formula, symmetry, functional, average volume per atom [Å3/atom], experiment
beta-BaZn2As2, -, r2SCAN+rVV10, 22.6, BaZn2As2 (Pnma): volume 23.19 Å³/atom (diffraction)
YSiH, No. 62, r2SCAN meta-GGA, 14.9, -